DFT results

At the PBE+U level, BaCaTiO4 in I4mm (at the lattice parameters of BaSrTiO4) shows a calculated band gap of 2.30 eV.

Experiment gives Sn0.1Ge0.9 (alloy, Fd-3m) a smallest direct gap of 0.53 eV (film, 59 nm, 82 K, photovoltage spectroscopy). At the GGA-PBE level, ordered Sn0.1Ge0.9 in Imm2 (at 2 GPa) shows a calculated band gap of 0.00 eV.

At the RPBE level, BaSr2P2O8 in R-3m (biaxially strained by +1.5% in the (0001) plane) shows a calculated band gap of 5.33 eV.

At the SCAN level, ordered Sn0.5Ge0.5O2 in Pmn2_1 shows a calculated band gap of 1.59 eV.

At the B3PW91 level, Cd4SSeTe2 in Pm (-3% biaxial strain in the (001) plane) shows a calculated band gap of 1.16 eV.

At the HSE level, orthorhombic zinc silicon nitride shows a calculated band gap of 4.95 eV.

According to PBE+D3(BJ), a sheet of Bi2Te2Se has a calculated band gap of 1.10 eV.

When ZnTe (P63mc) is measured, the band gap is 2.3 eV (nanostructure, micro-photoluminescence of single nanowires at room temperature). At the GW (G0W0 from PBE) level, hexagonal zinc telluride in P6_3mc shows a calculated band gap of 1.98 eV.

According to HSE06@PBE, GaAl2BAs4 in Cm has a calculated band gap of 0.87 eV.

According to GW (G0W0 from PBE), ordered Sn0.25Si0.75 in R3m has a calculated band gap of 0.60 eV.

According to HSE06@PBE, ordered Hf0.5Zr0.5O2 in Pc (biaxially strained by +1.5% in the (010) plane) has a calculated band gap of 5.81 eV.

Experiment gives HgSe (F-43m) a band gap of 0.0 eV (zero-gap material). According to PBE+D3, cinnabar-type HgSe in P3221 has a calculated band gap of 0.58 eV.

Measurements on unstrained Cu2PbO2 (C2/c) find a band gap of 1.7 eV (powder, optical measurement). According to PW91, Cu2PbO2 in C2/c (applied [001]–[010] shear of +1.12%) has a calculated band gap of 0.57 eV.

As measured, unstrained RuSi (P213) has a band gap of 0.26 eV (electrical transport). At the PBE0 level, FeSi-type ruthenium monosilicide (biaxially strained by -1.5% in the (001) plane) (remark: doubtful: the step to a band edge, which was taken from another method's bands, may not hold here) shows a calculated band gap of 1.31 eV.

At the LDA level, InGa6Sb7 in Imm2 shows a calculated band gap of 0.00 eV.

According to GGA-PBE, TiTa2Nb2Ru5 in P4/mmm (at 7.5 GPa) has a calculated band gap of 0.00 eV.

At the WC level, an ultrathin sheet of ordered InSe0.5S0.5 (biaxially strained in plane by +1%) shows a calculated band gap of 1.33 eV.

At the HSE06@PBE level, HfZrSi2O8 in I-4m2 (-1.2% uniaxial strain along [100]) shows a calculated band gap of 6.87 eV.

At the vdW-DF-cx level, SrCaF4 in P4/nmm shows a calculated band gap of 7.04 eV.

At the r²SCAN level, NbWAl10 in R-3 (-2% uniaxial deformation along [0001]) shows a calculated band gap of 0.00 eV.

According to r²SCAN, Cu6ZnBi in Pmm2 (+2% biaxial strain parallel to (010), zero out-of-plane strain) has a calculated band gap of 0.00 eV.

Experiment gives WO3 (phase not stated) a band gap of 2.7 eV (indirect, approximate). According to HSE, cubic tungsten trioxide has a calculated band gap of 1.64 eV.

At the HSE06@PBE level, GaAlAs2 in P3m1 shows a calculated band gap of 1.54 eV.

At the r2SCAN+D4 level, Al3NPAs in P3m1 (+1.2% uniaxial strain along [0001]) shows a calculated band gap of 0.00 eV.